{"compound": "half-Heusler NbCoSb", "system": "+2.4% (001) biaxial strain", "method": "vdW-DF2", "avg. Fermi velocity vF [10⁵ m/s]": 1.605, "total energy per atom referenced to zero strain [meV/atom]": 14.54, "direction-averaged in-plane stress σip (positive for tension) [GPa]": 4.448}
{"compound": "ScTaCl8", "space_group": "P2", "method": "PW91", "remark": "doubtful: it includes the strain energy of another functional's geometry", "formation enthalpy [eV/atom]": -1.67}
{"compound": "VWTaC3", "space_group": "#156", "method": "GGA-PBE", "remark": "doubtful: it includes the strain energy of another functional's geometry", "formation enthalpy [eV/atom]": -0.30}
{"compound": "LaScB2O6", "space_group": "#148", "system": "+0.75% uniaxial strain parallel to [11-20]", "method": "SCAN", "V/N [Å³ per atom]": 11.8}
{"compound": "strontium magnesium tungstate", "space_group": "#87", "system": "-0.5% uniaxial strain parallel to [001]", "method": "SevenNet-l3i5 (machine-learned potential)", "V/N [Å³ per atom]": 12.9}
{"compound": "4H-strontium manganite", "space_group": "#194", "system": "-1.5% (0001) biaxial strain", "method": "CHGNet 0.3.0 (machine-learned potential)", "remark": "not the ground state", "total energy per atom referenced to zero strain [meV/atom]": 3.462, "direction-averaged in-plane stress σip (positive for tension) [GPa]": -3.135}
{"compound": "ZrSi4Ge5", "space_group": "#160", "method": "GGA-PBE", "V/N [Å³ per atom]": 23.4}
{"compound": "awaruite (Ni3Fe)", "method": "WC", "remark": "doubtful", "avg. Fermi velocity vF [10⁵ m/s]": 2.961}
{"compound": "ordered Zn0.5Cd0.5Te", "space_group": "#156", "system": "-2.25% uniaxial strain parallel to [11-20]", "method": "GGA-PBE", "average electron effective mass [m_e]": 0.06}
{"compound": "MnAu2", "space_group": "#139", "system": "P = 10 GPa", "method": "GGA-PBE", "ħω_p,c [eV]": 6.235, "product of resistivity and electron mean free path, averaged over directions [10⁻¹⁶ Ω m²]": 11.49, "in-plane ρ0 × λ (⊥ c) [10⁻¹⁶ Ω m²]": 10.69, "(ρλ)_c [10⁻¹⁶ Ω m²]": 13.50}
{"compound": "ordered Sr0.5Ba0.5ZrO3", "space_group": "#25", "method": "GGA-PBEsol", "formation enthalpy [eV/atom]": -3.57}
{"compound": "CoNiCu", "space_group": "#156", "system": "-1.5% (10-10) biaxial strain", "method": "PET-OMat-S (machine-learned potential)", "V/N [Å³ per atom]": 10.9}
{"compound": "LuTl3", "space_group": "#221", "experimental value": "a = 4.638 Å (diffraction)", "method": "GGA-PBE", "calculated density [g cm⁻³]": 12.17, "average distance from each atom to its closest neighbor [angstrom]": 3.363, "a [angstrom]": 4.756, "⟨d⟩ from the Tl site to its 12 NNs [angstrom]": 3.363}
{"compound": "V2AuGa", "space_group": "#123", "method": "GGA-PBEsol", "remark": "doubtful", "V/N [Å³ per atom]": 14.4}
{"compound": "iron selenide", "system": "freestanding sheet, uniaxial Δa/a0 = +2%, with a the shortest lattice vector", "method": "DFT-LDA", "remark": "doubtful", "frequency of the lowest Γ-point optical mode (negative values denote imaginary frequencies) [cm^-1]": 138.2}
{"compound": "Cs2RbCoO3", "space_group": "P213", "method": "r2SCAN meta-GGA", "total magnetic moment per atom [μ_B/atom]": 0.57}
{"compound": "ordered Sc0.25Ga0.75N", "space_group": "#221", "system": "+1.5% (110) biaxial strain", "method": "GFN1-xTB (tight binding)", "total energy per atom referenced to zero strain [meV/atom]": 3.313, "direction-averaged in-plane stress σip (positive for tension) [GPa]": 3.557}
{"compound": "boron suboxide", "space_group": "#166", "system": "-1.6% uniaxial strain parallel to [1-100]", "experimental value": "unstrained B6O (R-3m): volume = 7.34 Å³/atom (diffraction)", "method": "r2SCAN+rVV10", "V/N [Å³ per atom]": 7.2}
{"compound": "Al2PAs", "space_group": "P-4m2", "method": "r2SCAN meta-GGA", "theoretical energy gap [eV]": 1.80}
{"compound": "ordered Sc0.5In0.25Al0.25N", "space_group": "#65", "method": "GGA-PBE", "a [angstrom]": 6.329, "cell parameter along the b axis [angstrom]": 8.995, "c-axis lattice parameter [angstrom]": 3.143, "calculated density [g cm⁻³]": 5.341, "average distance from each atom to its closest neighbor [angstrom]": 2.184, "shortest bond length from In to its first coordination sphere [angstrom]": 2.327}
{"compound": "Bi2Sb", "space_group": "#12", "system": "+2% uniaxial strain parallel to [001]", "method": "GGA-PBEsol", "theoretical energy gap [eV]": 0.00}
{"compound": "ordered ZnS0.5Se0.5", "space_group": "#156", "system": "P = 1.5 GPa", "method": "PET-OMat-S (machine-learned potential)", "V/N [Å³ per atom]": 21.4}
{"compound": "Ba3ZrTi2O9", "space_group": "#65", "system": "+0.8% uniaxial strain parallel to [100]", "method": "PW91", "theoretical Eg (direct) [eV]": 2.131}
{"compound": "A-type scandium oxide", "experimental value": "Sc2O3 (C-type, Ia-3): formation enthalpy = -1906 kJ/mol", "method": "GGA-PBEsol", "formation enthalpy [eV/atom]": -3.53}